We ran DFT (PBE) on rocksalt InN (with the lattice vectors of ZrN) and found that its polycrystalline Poisson's ratio ν (Hill average) is 0.273, its vL (polycrystal) is 6.564 km/s, its polycrystalline shear wave velocity is 3.667 km/s and its Debye temperature derived from elastic moduli is 528.8 K. In experiments on unstrained InN (P63mc), the Debye temperature is 660 K (298 K).

We ran r2SCAN meta-GGA on Zr2Ti3N5 (C2/m) (under an applied pressure of 1.5 GPa) and found that its longest Zr–neighbour distance in the first coordination sphere is 2.292 Å and its volumetric strain is -0.562 %.

When TaNbO5 (Pm) (-1.5% uniaxial strain along [001]) is calculated with vdW-DF-cx, the electron band mass is 0.68 m_0.

When α-CsSnI3 is calculated with DFT (PBE), the V/N is 50.1 Å3/atom. Measurements on CsSnI3 (Pnma) find a volume of 43.59 Å³/atom (300 K, diffraction).